Simulation summary

formula  space group  system  theory  remark  result  measured
GaAl3N4  Cm  -2.25% biaxial strain in the (001) plane  DFT (PBEsol)  -  electron effective mass m* 0.28 mₑ  -
ZnCu2  I4/mmm  +2% biaxial strain in the (001) plane  DFT (r2SCAN)  -  calculated energy gap 0.00 eV  -
LiGaTe2  R3m  on the lattice of LiAlTe2  AM05  -  calculated energy gap 0.00 eV  unstrained LiGaTe2 (chalcopyrite, I-42d): band gap 2.31 eV
CoPt2Ni  Cmmm  +2% biaxial strain in the (010) plane, other dimensions held  PET-OMat-S (machine-learned potential)  -  ΔE vs. the undeformed cell 14.23 meV/atom; average in-plane stress (tensile positive) 8.226 GPa  -
HfZrGe2  Pmmn  -  DFT (PBE)  -  N(E) within ~0.4 eV of E_F 0.435 states/eV per atom  -
YSc2InN4  P2/m  +3% shear strain between [100] and [010]  DFT (PBEsol)  without LO-TO splitting  highest optical phonon frequency at Γ 613 cm^-1  -
Ni3CuIn2  P-6m2  -  DFT (LDA)  -  N(E) within ~0.2 eV of E_F 0.509 states/eV per atom  -
rock-salt TaC  Fm-3m  -1.5% uniaxial strain along [001]  DFT (PBEsol)  -  volume 10.8 A^3/atom  unstrained TaC (Fm-3m): volume 11.04 Å³/atom (diffraction)
Cd3PAs  P3m1  at 2 GPa  DFT (PBEsol)  -  N(E) within ~0.2 eV of E_F 0.202 states/eV per atom  -
B1 InN  -  -  DFT (LDA)  -  G_Hill 109.1 GPa; aggregate Young's modulus Y (VRH) 272.4 GPa; elastic modulus C11 299.7 GPa; elastic modulus C12 121.2 GPa; elastic modulus C44 124.8 GPa; Poisson's ratio (Hill) 0.249  -
L12 PtAu3  -  -1% uniaxial strain along [111]  DFT (r2SCAN)  -  ΔE vs. the undeformed cell 0.554 meV/atom; stress along the uniaxial loading direction (positive for tension) -0.931 GPa  -
CaCd2ZnO4  P1  -  DFT (PBEsol)  doubtful: it includes the strain energy of another functional's geometry  ΔE relative to the Pm ordered structure (46% unlike pairs) 2.687 meV/atom  -